At the r²SCAN with HSE06 band edges level, a vanadium-for-zinc substitution in chalcopyrite ZnGeAs$_{2}$ shows a (1+/0) donor level above the valence band of 0.62 eV and a (1+/0) donor level below the conduction band of 0.41 eV.

At the HSE06 level, a nearest-neighbor Si$_\text{La}$–Hf$_\text{La}$ pair in hexagonal La$_{2}$O$_{3}$ (remark: the host may rearrange around Hf_La–Si_La(0)) shows a total magnetic moment in charge state 0 of 0 μ_B.

At the HSE06 level, a nearest-neighbor V$_\text{O}$–Si$_\text{Hf}$ pair in hafnium oxide (HfO$_{2}$) (Pca2$_{1}$) shows a (1-/2-) double acceptor level above the valence band of 5.00 eV, a (1-/2-) double acceptor level below the conduction band of 1.08 eV, a (2-/3-) triple acceptor level above the valence band of 5.21 eV, a (2-/3-) triple acceptor level below the conduction band of 0.87 eV, a (3-/4-) transition level above the valence band of 5.25 eV and a (3-/4-) transition level below the conduction band of 0.84 eV.

At the DD-RSH-CAM level, S$_\text{Sb}$ in CoSbS$_{3}$ (Pnma) shows a (0/1-) acceptor level above the valence band of 0.01 eV and a (0/1-) acceptor level below the conduction band of 1.10 eV.

At the r²SCAN with HSE06 band edges level, a vanadium-for-copper substitution in YCuOSe (P4/nmm) (in the growth that favours it most) shows an E$_{form}$ (E$_{F}$ at midgap) of 3.16 eV.

According to r2SCAN, a (1 1 1)-oriented surface of gadolinium copper oxide (Gd$_{2}$CuO$_{4}$) (Cmce) (top layer a half-occupied layer of O, then 2 Gd, from the bulk band edges) has a CBM depth below vacuum of 4.24 eV.

At the r2SCAN level, the (100) surface of Sm2(CN2)3 (C2/m) (ending in N over C) (remark: 4f levels left out) shows an E − E$_{VBM}$ of occupied surface states of 0.24 eV and an azimuthally averaged tensile surface stress of 1.5 N/m.

At the CCSD(T) embedded in RPA+ level, Ar migration by the interstitial mechanism in AlAs (zinc-blende, charge 0) shows a 3D migration barrier of 1.19 eV.

At the r2SCAN level, the (110) surface of ThGeO4 (I41/amd) (ending in 2 O over ThGe) shows a vertical relaxation of surface oxygen (negative towards the centre of the slab) of 0.02 Å.

At the r²SCAN+U level, a random alloy of Sr$_{0.5}$Ba$_{1.5}$Ti$_{6}$O$_{13}$ (C2/m) shows a volume per atom of 12.7 Å3/atom.

According to r²SCAN with HSE06 band edges, Mg$_\text{Ga}$ in CuGaOS (P2$_{1}$/c) has a (0/1-) acceptor level above the valence band of 0.13 eV and a (0/1-) acceptor level below the conduction band of 1.21 eV.

According to r2SCAN, 9R-BaRuO$_{3}$ (R$\bar{3}$m) has a volume per atom of 13.8 Å3/atom. As measured, BaRuO3 (R-3m) has a volume of 13.78 Å³/atom (diffraction).